Benchmark for CaMg3(CO3)4 (R32)

Density: experiment: 2.873 g/cm³ (huntite, 299 K, X-ray cell volume); 2.88 g/cm³ (huntite, 299 K, X-ray); 2.87 g/cm³ (huntite, calculated from X-ray cell) | calculated: GGA-PBE 2.78 g/cm³; r2SCAN+rVV10 2.92 g/cm³; r²SCAN 2.89 g/cm³
Lattice constant c: experiment: 7.816 Å (huntite, 299 K, X-ray diffraction); 7.821 Å (diffraction); 7.821 Å (huntite, powder diffraction); 7.822 Å (huntite, 299 K, X-ray diffraction) | calculated: HSE 7.842 Å
Volume: experiment: 10.20 Å³/atom (diffraction); 10.19 Å³/atom (diffraction) | calculated: GGA-PBE 10.54 Å³/atom; r2SCAN+rVV10 10.03 Å³/atom; r²SCAN 10.14 Å³/atom
Formation energy: experiment: -4548 kJ/mol, or -2.3568 eV/atom (formation enthalpy, huntite, 298 K); -4529.6 kJ/mol, or -2.3473 eV/atom (formation enthalpy, huntite, 298.15 K) | calculated: r²SCAN -2.264 eV/atom; GGA-PBE -2.089 eV/atom; r2SCAN+rVV10 -2.31 eV/atom
Lattice constant a: experiment: 9.505 Å (huntite) | calculated: HSE 9.501 Å